Calculated properties

According to hybrid DFT (HSE06), Mn4RuGe (Cmmm) (remark: doubtful) has a mean atomic volume of 15.8 Å³ per atom.

At the DFT (r2SCAN) level, La4Pd3Rh (P-1) (P1 configuration, 25% heteroatomic pairs) shows a mean atomic volume of 25.1 Å³ per atom.

According to DFT (PBEsol), Ba4BiTe2I (I4/mmm) has a mean atomic volume of 43.1 Å³ per atom.

According to DFT (r2SCAN), ZrTaV2GeSi (Pm) has a mean atomic volume of 15.7 Å³ per atom.

According to DFT (PBEsol), α-WB (I41/amd) (+0.5% biaxial strain parallel to (110)) has a mean atomic volume of 10.4 Å³ per atom. Experimentally, unstrained WB (I41/amd) has a volume of 10.27 Å³/atom (diffraction).

According to DFT (r2SCAN), NaLaTi2O6 (P4/mmm) (-1.6% uniaxial deformation along [110]) has a mean atomic volume of 11.6 Å³ per atom.

According to DFT (PBEsol), K2TaBr6 (Fm-3m) has a mean atomic volume of 30.6 Å³ per atom.

At the hybrid DFT (HSE06) level, Rb4CuAu3O8 (Cm) (under an applied pressure of 2 GPa) shows a mean atomic volume of 19.9 Å³ per atom.

According to DFT (PBEsol), NbWGe2Si2 (C2/m) (-1.6% biaxial strain in the (001) plane) has a mean atomic volume of 14.3 Å³ per atom.

According to DFT (r2SCAN), KIn3I4 (Cmmm) has a mean atomic volume of 43.2 Å³ per atom.

At the hybrid DFT (HSE06) level, Pb4CdSe2Te3 (I4mm) shows a mean atomic volume of 31.4 Å³ per atom.

At the vdW-DF2 level, RhCo6Pd (P-6m2) shows a mean atomic volume of 12.9 Å³ per atom.